Simulation summary

Q: What does GGA-PBE give for pyrochlore Y2Ti2O7 (Fd-3m)?
A: The maximum phonon frequency at Γ with the non-analytical term correction is 750 1/cm.

When HfN (Fm-3m) is measured, the Debye temperature is 291 K (NaCl type, 298 K, diffraction, X-ray Debye-Waller factors).
Task: estimate the revPBE result for rock-salt hafnium(III) nitride (No. 225).
Answer: longitudinal velocity of sound 5.79 km/s, speed of sound (shear) 3.31 km/s and Debye temperature 474 K

Task: estimate the rev-vdW-DF2 result for hexagonal holmium manganite (No. 185).
Answer: shear modulus (isotropic average) 73.6 GPa, isotropic modulus of elasticity E 192 GPa, isotropic Poisson's ratio 0.304, elastic tensor component C11 222 GPa, elastic tensor component C12 110 GPa and elastic tensor component C13 128 GPa

Task: estimate the r²SCAN+D4 result for spinel magnesium chromite (remark: in its own antiferromagnetic order).
Answer: magnetic moment per atom 0.00 Bohr magnetons per atom

Q: What does vdW-DF3-opt2 give for praseodymium orthoaluminate (No. 167)?
A: The E_form is -3.51 eV per atom.

Measurements on Mg (P63/mmc) find a C33 of 58.7 GPa (hexagonal, single crystal), a C44 of 16.4 GPa (single crystal, 298 K) and a C66 of 16.8 GPa (hcp, single crystal).
Q: What does RPBE give for hcp elemental magnesium?
A: The elastic tensor component C33 is 61.7 GPa, the elastic tensor component C44 is 17.1 GPa and the elastic tensor component C66 is 16.8 GPa.

Experiment gives Fe3Si (Fm-3m) a Debye temperature of 435 K.
Task: estimate the HSE result for gupeiite (triiron silicide).
Answer: Debye temperature 493 K

Q: What does LAK give for olivine lithium nickel phosphate?
A: The E_form is -2.28 eV per atom.

Measurements on Na2MnGe2Se6 (I4/mcm) find an optical gap of 1.93 eV (an indirect gap, at an unstated temperature, by UV-vis-NIR spectroscopy).
Task: estimate the r²SCANh result for Na2MnGe2Se6 (No. 140).
Answer: computed Eg 2.48 eV

Q: What does HSEsol give for fcc calcium metal (No. 225)?
A: The magnetic moment per atom is 0.00 Bohr magnetons per atom.

Measurements on YNiGe3 (Cmmm) find a Debye temperature of 236 K (from the heat capacity, on a single crystal).
Q: What does revPBE+D3 give for YNiGe3 (No. 65)?
A: The longitudinal velocity of sound is 5.33 km/s, the speed of sound (shear) is 3.14 km/s and the Debye temperature is 398 K.

Q: What does vdW-DF-cx give for δ-titanium(II) hydride?
A: The magnetic moment per atom is 0.00 Bohr magnetons per atom.